Calculated properties

Task: estimate the r2SCAN result for GdAg$_{2}$ (I4/mmm, #139).
Answer: length of lattice vector a 3.743 Å and c-axis length 9.313 Å
As measured, it has a = 3.728, c = 9.296 Å (MoSi2 type, X-ray diffraction).

Task: estimate the optB86b-vdW result for Pb$_{5}$Ge$_{3}$O$_{11}$ (P3, #143).
Answer: bulk modulus K 39 GPa
Measurements on it find a bulk modulus of 39.51 GPa (trigonal, single crystal, 298 K, Hill average of single-crystal constants, adiabatic, ultrasonic pulse).

Q: What does PBE+U give for zircon DyVO$_{4}$?
A: The length of lattice vector a is 7.193 Å and the c-axis length is 6.317 Å.
Experiment gives it a = 7.143, c = 6.313 Å (diffraction).

Task: estimate the vdW-DF-cx result for NaI (Fm-3m) (remark: without LO-TO splitting).
Answer: ω$_{max}$(Γ) 122 1/cm
In the lab, NaI (Fm-3m) shows a highest zone-centre phonon of 115 cm⁻¹ (film, far-infrared transmission).